First-principles data

[r2SCAN] LaBiAl2O6 (#164): theoretical smallest direct gap = 3.000 eV
[PBE0] In3GaP4 (P-43m), on the lattice of In3GaAs4: theoretical smallest direct gap = 1.710 eV [measured: In0.75Ga0.25P (P63mc): band gap 1.6 eV (nanostructure, 10 K, photoluminescence assigned to band-to-band emission)]
[HSE06@PBE] corundum-type indium oxide, +2.4% biaxial strain parallel to (0001): theoretical smallest direct gap = 2.223 eV [measured: unstrained In2O3 (cubic bixbyite, Ia-3): band gap 2.9 eV]
[PBEsol] SiO2 (Ima2), -1.2% biaxial strain in the (001) plane: theoretical smallest direct gap = 5.952 eV [measured: unstrained SiO2 (P42/mnm): optical gap 8.75 eV (single crystal, 290 K, optical absorption threshold)]
[LDA] Ge5SiN8 (R-3m), +0.75% biaxial strain in the (11-20) plane: theoretical smallest direct gap = 1.859 eV
[HSE06+D3(BJ)] cubic aluminum phosphide, with the lattice vectors of GaP: theoretical smallest direct gap = 4.361 eV [measured: unstrained AlP (F-43m): smallest direct gap 3.56 eV (300 K)]
[HSE06] Sr2H2ClBr (#99), [110]–[001] shear strain: +6.75%: theoretical smallest direct gap = 4.948 eV
[HSE06] ordered PbS0.75Se0.25 (#166): theoretical smallest direct gap = 0.681 eV
[LDA] demicheleite-(Cl) (bismuth sulfochloride), at p = 3 GPa: theoretical smallest direct gap = 1.726 eV [measured: BiSCl (Pnma) at ambient pressure: band gap 1.89 eV (experimental value quoted from Springer Materials)]
[HSE06@PBE] InAlN2 (R-3m), +1% biaxial strain in the (0001) plane, other dimensions held: theoretical smallest direct gap = 3.327 eV [measured: Al0.5In0.5N (alloy, wurtzite, P63mc): optical gap 2.56 eV (film, sputtered on sapphire, degenerate n-type 10^20-10^21 cm-3, Burstein-Moss shifted)]
[GW (G0W0 from LDA)] Ga2AlP2As (P3m1): theoretical smallest direct gap = 2.096 eV
[PBEsol] HfGeO4 (hafnium germanate) (#12), with the lattice vectors of HfTiO4: theoretical smallest direct gap = 3.543 eV
[HSE06] zinc blende Si0.5Ge0.5: theoretical smallest direct gap = 2.610 eV
[HSE06] ScAlO3 (scandium aluminate) (#155): theoretical smallest direct gap = 6.366 eV
[r2SCAN] Ga5AlAs5Bi (#156) (remark: doubtful: the gap is so narrow that the bands may be crossed or inverted): theoretical smallest direct gap = 0.121 eV
[HSE06@PBE] LiInO2 (I41/amd), at 20 GPa: theoretical smallest direct gap = 4.828 eV
[HSE06@PBE] SnGe2Te3 (#8): theoretical smallest direct gap = 0.759 eV
[PBE] ordered Ba0.5Sr0.5O (#123), at p = 6 GPa: theoretical smallest direct gap = 1.999 eV
[HSE06@PBE] Cd3ZnBr8, sheet: theoretical smallest direct gap = 4.688 eV
[PBEsol] ordered CdS0.25Se0.5Te0.25 (#6), -1% biaxial strain parallel to (001): theoretical smallest direct gap = 0.200 eV
[PBEsol] ordered TiPtGe0.5Si0.5 (#115), +1.5% biaxial strain parallel to (001): theoretical smallest direct gap = 0.831 eV
[PBEsol+D3(BJ)+SOC] ordered ZnS0.75Se0.25 (#156), +1.5% (11-20) biaxial strain, out-of-plane dimension fixed: theoretical smallest direct gap = 1.277 eV
[PBE0@PBE] In2GaAlN4 (P3m1): theoretical smallest direct gap = 1.939 eV
[PW91] ordered Hg0.5Zn0.5Se (#156), with the lattice vectors of HgZnS2: theoretical smallest direct gap = 0.166 eV
[MS2] Bi2ScAlO6 (#123): theoretical smallest direct gap = 1.135 eV
[HSE06@PBE] Li2CdSiS4 (#82), uniaxial strain ε = -3% along [001]: theoretical smallest direct gap = 4.346 eV [measured: unstrained Li2CdSiS4 (orthorhombic, Pmn21): band gap 3.76 eV]
[optB88-vdW] GeHfN2 (R-3m): theoretical smallest direct gap = 1.412 eV
[PBE0@PBE] ordered W0.75Mo0.25SeTe (#25), +1.5% biaxial strain parallel to (010): theoretical smallest direct gap = 1.913 eV
[HSE06@PBE] Be3ZnO3Se (#6), uniaxial strain ε = +0.75% along [100]: theoretical smallest direct gap = 1.253 eV
[revPBE] BeF2 (Fm-3m): theoretical smallest direct gap = 7.765 eV
[HSE06] Au2BiSbS4 (#9), uniaxial strain ε = +1.5% along [001] (remark: doubtful: the cell may not be fully relaxed): theoretical smallest direct gap = 2.347 eV
[GW (G0W0 from PBE)] ordered In0.25Ga0.75Se0.25S0.75 (#156), +1.6% biaxial strain parallel to (0001): theoretical smallest direct gap = 1.623 eV